First-principles data

YPb₂SbO₆ in P2/c, No. 13; r²SCAN; density ρ 8.29 g/cm^3; cohesive energy per atom 4.97 eV per atom
Hf₅Sc₅C₂N₈ in Cmmm, No. 65, (100) surface plane; the study of adsorption in HSE06+D4 (starting from r2SCAN's structures); adsorption energy ΔE_H calculated with HSE06+D4 -0.14 eV
Cu₄MnTh in F4̄3m, No. 216; r²SCAN; formation enthalpy -0.11 eV per atom
SnAl₂MgN₄ in Pmn2₁, No. 31, (110) surface plane; r²SCAN; E_vac − E_VBM 5.43 eV
Sn₁₆RhSr₃₂ in I4mm, No. 107; r²SCAN (remark: the magnetic order is undecided); total magnetic moment per atom 0.02 μB per atom
KClF in I4/mmm, No. 139; r²SCAN; total magnetic moment per atom 0.00 μB per atom
Sb2Se3 in P21/m; r2SCAN+rVV10; total magnetic moment per atom 0.00 μB per atom
GeWSiN4 in R3m; r²SCAN; theoretical band-gap energy 1.99 eV
WRbO₃ in Pm3̄m, No. 221; GGA-PBEsol; theoretical band-gap energy 0.00 eV
Ag₂PtS in Cmcm, No. 63; r²SCAN; density ρ 10.46 g/cm^3; decomposition energy (negative if stable) 119 meV per atom; cohesive energy per atom 3.75 eV per atom; DOS at EF 0.13 per eV per atom
Ag₂BaGeS₄ in I4̄2m, No. 121; r²SCAN; atomic volume 23.7 Å^3/atom [experimental value: volume 23.36 Å³/atom (diffraction)]
SnZr₃O₈ in P4̄3m, No. 215, neutral V_O defect; r²SCAN; total magnetic moment difference (cell with one vacancy minus perfect cell) 0.00 μB
Pd₃Se in Cmcm, No. 63; HSE; density ρ 10.02 g/cm^3; decomposition energy (negative if stable) 14 meV per atom
Si₃₁P₂Se₃₂S₃₁ in P1, No. 1; vdW-DF3-opt2; density ρ 3.15 g/cm^3; decomposition energy (negative if stable) 31 meV per atom
Ac4Ti3O12 in I4/mmm; r²SCAN; bulk modulus B0 131 GPa
Cm3O in P6322; r²SCAN; formation enthalpy -1.36 eV per atom
La8Ru2Bi7 in R-3m; r²SCAN; density ρ 7.90 g/cm^3; decomposition energy (negative if stable) 230 meV per atom; cohesive energy per atom 4.41 eV per atom; DOS at EF 0.48 per eV per atom
Sn₂Zn₇MgPb₂O₈ in Cm, No. 8, (100) surface plane; r²SCAN; surface energy γ 0.20 J m⁻²
Ga₃InZr₁₀C₆Sb in P3m1, No. 156; GGA-PBEsol; total magnetic moment per atom 0.00 μB per atom
BaPbZr2O6 in R3; DD-r2SCANH with spin-orbit coupling; theoretical band-gap energy 5.22 eV
Rb₂GeBr₄ in P2₁/m, No. 11; r²SCAN; total magnetic moment per atom 0.00 μB per atom
Pt₃Co₂Ge₃ in Pbam, No. 55, non-spin-polarized; r²SCAN; atomic volume 14.2 Å^3/atom
InPt in C2/m, No. 12, (313̄) surface plane; r²SCAN; E_vac − EF 4.58 eV
alpha-GaAgO₂; r²SCAN; bulk modulus B0 160 GPa [experimental value: bulk modulus 169 GPa (3-layer polytype, powder, synchrotron XRD to 9.7 GPa)]
W₂Bi₄TeO₁₅ in C2/c, No. 15, neutral V_O defect, oxygen-rich environment; r2SCANh; defect formation enthalpy ΔHf 1.64 eV
BiPaO4 in I41/amd; r²SCAN; total magnetic moment per atom 0.00 μB per atom
Zn₅S₃F₄ in P2₁2₁2, No. 18; r2SCAN+rVV10; atomic volume 15.1 Å^3/atom
VLaO₃ in Pnma, No. 62; r2SCAN+U; density ρ 6.50 g/cm^3
Ni₅Sc in F4̄3m, No. 216; r²SCAN; mean energy for a set of vacant lattice sites 1.71 eV
Pb₂TeO₆ in P312, No. 149; HSE; theoretical band-gap energy 2.20 eV
TcWTa₂Y₁₂O₂₈ in P2, No. 3; r²SCAN; bulk modulus B0 149 GPa
Ta2OsB2 in Pmmn; GGA-PBEsol; total magnetic moment per atom 0.00 μB per atom